DFT results

Calculations on Pb2SiS4 (lead thiosilicate) (No. 40) with PBEsol yield a v_t (polycrystal) of 1.600 km/s and a θ_D^el of 185.3 K. Measurements on unstrained TiSi2 (Fddd) find a band gap of 0 eV (a metal, no gap). With AM05, we obtain for C54 TiSi2 (Fddd) (-2.4% biaxial strain in the (001) plane) a theoretical E_gap of 0.00 eV. With r2SCAN, we obtain for OSc2Zn (No. 160) a volume of 15.4 Å³/atom. With r2SCAN+SOC, we obtain for Ag2AuSrY2 (No. 107) an E_f of -0.51 eV/atom. With LDA, we obtain for In3Zr (No. 139) (+2.4% isotropic strain within the (001) plane) an average DOS within approximately ±0.2 eV of the Fermi level of 0.409 states/eV per atom, a Fermi-surface average of v_F of 5.609 10⁵ m/s, a strain-induced change in total energy of 13.89 meV atom⁻¹ and a mean in-plane stress σ_∥ (positive = tensile) of 4.446 GPa. Experimentally, MnAu2 (I4/mmm) has a saturation moment per atom of 1.16 μB (in a saturating field, field-induced ferromagnetic state, above 20 kOe). Calculations on MnAu2 (I4/mmm) with HSE06 yield a magnetization M of 1.46 μB per atom. With WC, we obtain for trigonal barium silicide (No. 164) (-1.5% isotropic strain within the (0001) plane) an average DOS within approximately ±0.2 eV of the Fermi level of 0.317 states/eV per atom and a Fermi-surface average of v_F of 5.699 10⁵ m/s. Calculations on CCdHfSc2 (No. 123) with OFR2 yield an E_f of -0.55 eV/atom. With r2SCAN, we obtain for Hg5Se2Te3 (R3m) (+1.5% uniaxial strain along [1-100]) a strain-induced change in total energy of 0.782 meV atom⁻¹ and an applied uniaxial stress (σ > 0 for tension) of 0.548 GPa. With optB88-vdW, we obtain for I3K2Na (No. 164) a theoretical E_gap of 3.79 eV. Calculations on Pb7S3Se4 (No. 160) with LDA yield a volume of 25.9 Å³/atom. With TASK, we obtain for CuP2Sc3Te2 (No. 115) an effective mass of electrons of 1.54 m_0. Calculations on Hf2O7Sc2 (No. 12) with r2SCAN+D3(BJ)-ATM (remark: doubtful) yield an effective mass of electrons of 0.63 m_0. Measurements on Sc3InN (Pm-3m) find a volume of 17.60 Å³/atom (diffraction). Calculations on antiperovskite Sc3InN (Pm-3m) with PET-MAD-S 1.6 (machine-learned potential) yield a volume of 17.7 Å³/atom. Calculations on HfRh6Zr (No. 123) with PET-OMat-S (machine-learned potential) yield a volume of 15.3 Å³/atom. Calculations on Co3Zn (No. 123) with rev-vdW-DF2 yield a magnetization M of 1.07 μB per atom.